Simulation summary

Compound & Symmetry & Case & Method & Remark & Volume per atom [Å³/atom] & experiment \\
\hline
silver indium telluride & P2_1 & - & LDA & - & 32.8 & AgInTe2 (I-42d): volume = 33.02 Å³/atom (diffraction) \\
Zn2SSe & P3m1 & - & Stillinger-Weber (force field) & - & 21.4 & - \\
Cu2 O6 Pb1 Sr3 & P-1 & ordered P-1 structure with 39% unlike-atom pairs & HSE12s & doubtful: the cell isn't fully relaxed & 14.7 & - \\
CuBeSe2 & I-42d & - & GGA-PBEsol & - & 18.4 & - \\
S5 Se3 Sn2 Ti1 V1 & Pm & - & rev-vdW-DF2 & - & 22.0 & - \\
Mg2Cu4SiGeS6Se2 & Cm & at 10 GPa & SevenNet-0 (machine-learned potential) & - & 18.0 & - \\
Cs2 Pb1 S4 Zn2 & C2/m & ε_biax = +1.6% in the (001) plane & r²SCAN-L & - & 28.2 & - \\
Cr1 Ir4 Mn8 V3 & Pm-3m & - & GGA-PBEsol & doubtful & 12.8 & - \\
Ba2 Bi1 Lu1 O6 & P4/mmm & ordered P4/mmm structure with 67% unlike-atom pairs & r²SCAN & - & 15.7 & - \\
Al8 Fe9 In4 & P1 & ε_biax = +2.25% in the (100) plane & GGA-PBEsol & - & 14.7 & - \\
Na1 O1 S2 V2 & P4/mmm & - & HSE & - & 17.3 & - \\
Co1 W5 & Cmmm & under uniaxial strain of -2.25% in the [100] direction & PET-OMat-S (machine-learned potential) & - & 15.3 & - \\
Cu2 Mg3 P4 Zn2 & P-3m1 & - & GGA-PBEsol & - & 16.0 & - \\
In1 Sn1 Ti4 & P-6m2 & - & SevenNet-0 (machine-learned potential) & - & 18.6 & - \\
Fe1 O6 Pb2 Zr1 & Fm-3m & - & GGA-PBEsol & doubtful & 12.2 & - \\
Ca1 Ir1 Se6 Sr2 & P2_1/c & - & r²SCAN & - & 26.8 & - \\
Be1 Cd1 Hg1 Se3 & P3m1 & - & MACE-MPA-0 (machine-learned potential) & - & 25.8 & - \\
Lu1 Nb1 O6 Sr2 & C2/m & - & MACE-MPA-0 (machine-learned potential) & - & 14.2 & - \\
Sb2 Sc2 Se3 Te3 & Imm2 & - & PET-OMat-S (machine-learned potential) & - & 28.2 & - \\
Ta3 Ti2 W3 & Immm & - & HSE & - & 16.8 & - \\
Ga4 H4 K3 Rb1 & Pm & - & SevenNet-0 (machine-learned potential) & - & 23.5 & - \\
Cu2 Pt2 Zn1 & R-3m & - & PET-OMat-S (machine-learned potential) & - & 14.0 & - \\
Hf6 P2 Ti1 Zr1 & P4/mmm & - & SevenNet-l3i5 (machine-learned potential) & - & 22.5 & - \\
HfZr3Ni2Ge2Si2 & Cm & - & GGA-PBEsol & - & 15.9 & - \\
Ag1 P1 S1 & Pnma & pressurized to 2 GPa & HSE & - & 20.3 & - \\
Al4 Ni1 Ti1 & F222 & - & MACE-MPA-0 (machine-learned potential) & - & 15.0 & - \\
Bi1 Ga1 Ni2 O6 & R3 & ε_biax = -2.4% in the (11-20) plane & HSEsol & doubtful: the cell isn't fully relaxed & 10.0 & - \\
C2MgN2Se2 & P21/c & - & PET-OMAD-S+D3(BJ) (machine-learned potential) & - & 17.6 & - \\
carbon disulphide & P4_2/mnm & pressurized to 4.5 GPa & LDA & - & 18.1 & - \\
Mn3Si & P63/mmc & spins up-up-down & LDA & doubtful & 10.4 & Mn3Si (Fm-3m): volume = 11.67 Å³/atom (diffraction) \\
barium chromate(V) & R-3m & ε_biax = +1.5% in the (10-10) plane & SevenNet-0 (machine-learned potential) & - & 16.6 & unstrained Ba3Cr2O8 (R-3m): volume = 15.74 Å³/atom (diffraction) \\
Br1 F2 I3 Rb2 & I4mm & - & GGA-PBEsol & - & 33.5 & - \\